Calculated properties

We ran PET-OMAD-S (machine-learned potential) on trigonal LiIn2 in P-3m1 and found that its energy of formation is -0.2 eV/atom.

We ran PBE on trigonal CdHgZnSe3 in P3m1 (remark: doubtful) and found that its shear modulus (Hill average) is 16.05 GPa, its Young's modulus (Hill average) is 43.18 GPa, its elastic constant C11 is 70.07 GPa, its elastic constant C12 is 36.01 GPa, its elastic constant C13 is 31.59 GPa and its elastic constant C33 is 81.05 GPa.

We ran MACE-MPA-0 (machine-learned potential) on hexagonal bismuth phosphide in P63mc and found that its volume is 31 Å³/atom.

When orthorhombic Y2TaNbO8 in C222 (at 3 GPa) is calculated with PBE, the longest distance from O to its first shell of neighbours is 2.149 Å and the change in volume is -1.856 %.

When rhombohedral CaCeFe2O6 in R32 (at 2 GPa) is calculated with PBEsol, the change in volume is -1.117 %.

We ran HSE06@PBE on monoclinic yttrium niobate in P21 (biaxially strained by -1% in the (001) plane) and found that its calculated band gap is 4.7 eV. In the lab, unstrained YNbO4 (monoclinic fergusonite, C2/c) shows a band gap of 4.55 eV (powder, UV-vis diffuse reflectance).

We ran PET-OMat-S (machine-learned potential) on NbN in Fm-3m and found that its shear modulus (Hill average) is 69.31 GPa, its Young's modulus (Hill average) is 191.5 GPa, its elastic constant C11 is 546.9 GPa, its elastic constant C12 is 130.0 GPa and its elastic constant C44 is 25.82 GPa. In the lab, it shows a shear modulus of 165 GPa (Voigt average of elastic constants measured by neutron scattering), a Young's modulus of 400 GPa (sound velocity), a C11 of 608 GPa (295 K, neutron scattering), a C12 of 134 GPa (295 K, neutron scattering) and a C44 of 117 GPa (295 K, neutron scattering).

When monoclinic WReSeTe3 in Pm is calculated with PBE+D3(BJ), the energy of formation is -0.1 eV/atom.

When Ga2PAs in P3m1 (-3% biaxial strain in the (10-10) plane) is calculated with GW (G0W0@PBE), the calculated band gap is 1.2 eV. As measured, unstrained Ga2PAs (alloy, F-43m) has a band gap of 2.0 eV (300 K).

We ran PBE+D3(BJ) on Ga4TeSe3 in P3m1 (-0.5% uniaxial strain along [0001]) and found that its lowest optical phonon at the zone centre (negative if imaginary) is 23.53 cm⁻¹.

When tetragonal KLaHf2O6 in I-42m (under uniaxial strain of +3% in the [001] direction) is calculated with PBEsol, the volume is 14 Å³/atom.

We ran PET-MAD-S 1.6 (machine-learned potential) on Cd2InN in Cmcm (remark: doubtful: it relaxed to a cell whose proportions differ from the given one's by over 8%; without LO-TO splitting) and found that its top optical phonon is 463 cm-1.